Computed values

ordered Sc$_{0.25}$Al$_{0.75}$N in P3m1 was studied in GW (G0W0 from PBEsol), where its computed band gap E$_g$ equals 4.4 eV. spinel CdIn2Se4 in Fd-3m was studied in LDA, where its volume equals 26 Å^3/atom. cubic perovskite YAlO$_3$ was studied in SevenNet-0+D3(BJ) (machine-learned potential), where its minimum optical phonon frequency ω$_{min}$ at the Γ point (imaginary modes negative) equals -63.71 cm⁻¹. Within PET-MAD-S 1.6 (machine-learned potential), TaWSi$_4$ (tantalum tungsten silicide) in Cmmm (-2.25% axial strain along [001] at fixed cross-section) is found to have a minimum optical phonon frequency ω$_{min}$ at the Γ point (imaginary modes negative) of 166.2 cm⁻¹. Within PBEsol, Li2AuSb in F-43m (+2.4% uniaxial strain along [111], other dimensions held) is found to have an average DOS within approximately ±0.2 eV of the Fermi level of 0.086 states/eV per atom, an E(ε) − E(0) of 3.496 meV per atom and a σ (uniaxial, tension positive) of 2.829 GPa. Cu$_2$CdTiTe$_4$ (copper cadmium titanium telluride) in I-42m (under uniaxial strain of +1% in the [110] direction) was studied in PBEsol (remark: doubtful: the gap is so narrow that the bands may be inverted), where its electron effective mass equals 0.71 m_0. intermetallic FeCoPtNi in Pmmm (-0.8% equibiaxial strain in (001)) was studied in SCAN, where its total magnetic moment per atom equals 1.5 Bohr magnetons per atom. In the lab, unstrained Fe0.25Co0.25Ni0.25Pt0.25 (alloy, Fm-3m) shows a saturation moment per atom of 1.456 μB (50 K, isothermal magnetization curve). Within r²SCAN, Si5C3 in Cm (-2.4% biaxial strain in the (001) plane) is found to have a lattice constant a of 10.47 Å, a unit-cell parameter b of 3.145 Å, a cell parameter along the c axis of 6.016 Å, a calculated density of 2.990 g/cm3, an average nearest-neighbour interatomic distance of 1.839 Å and a shortest Si nearest-neighbour distance of 1.858 Å. TeMoO$_6$ in P4/mmm was studied in PBEsol, where its calculated density equals 4.882 g/cm3, its average nearest-neighbour interatomic distance equals 1.890 Å, its lattice constant a equals 3.789 Å, its cell parameter along the c axis equals 7.571 Å and its mean bond length between the Te site and its 6 nearest neighbours equals 1.897 Å. intermetallic ScMn$_4$Ni$_5$Sn$_5$ in R3m was studied in PBE, where its total magnetic moment per atom equals 0.8 Bohr magnetons per atom. Within HSE06@PBE, Cs$_2$CaH$_2$Cl$_2$ in P4/mmm is found to have a computed band gap E$_g$ of 5.0 eV. Within PBEsol, TiNbNO$_3$ in P2$_1$ is found to have an incompressibility of 229 GPa.